Simulation summary

Crystal; Symmetry; Functional; Modulus of rigidity [GPa]; Young's modulus [GPa]; lab value
Ca₃Ag₂Sn₃; Cmcm; DFT-r2SCAN; 29; 73; -
MnCr₂O₈; P1̄; r2SCAN+U; 18; 43; -
Sr₂CaAs₂; Ibam; r2SCAN+rVV10; 20; 52; -
rock-salt HgTe; Fm-3m; r2SCAN+rVV10; 19; 53; HgTe (F-43m): shear modulus 14.7 GPa, Young's modulus 39.4 GPa (290 K, Hill average from single-crystal stiffnesses)
Ag₆RhF₁₂; R3̄; DFT-r2SCAN; 13; 35; -
CaVO2; I41/amd; r2SCAN+U; 91; 227; -
Dy₄CoCu₃; Pmm2; DFT-r2SCAN; 23; 63; -
CsCl-type PdIn; -; DFT-r2SCAN; 35; 97; -
α-germanium nitride; -; DFT-r2SCAN; 99; 253; Ge3N4 (Fd-3m): shear modulus 188 GPa (laser ultrasonics)
LiNi₄O₅; I4/m; r2SCAN+U; 102; 259; -
infinite-layer SrCuO₂; -; r2SCAN+U; 74; 185; -
Nb₂Mo; I4/mmm; r2SCAN+rVV10; 57; 156; -
ScGa7N8; Cm; DFT-r2SCAN; 95; 244; -
DyCuSn2; P4/nmm; DFT-r2SCAN; 38; 98; -
Pd₃Pb₂Sb; Cmc2₁; r2SCAN+rVV10; 26; 71; -
Pd₃Ag₅; Cmmm; r2SCAN+rVV10; 41; 113; -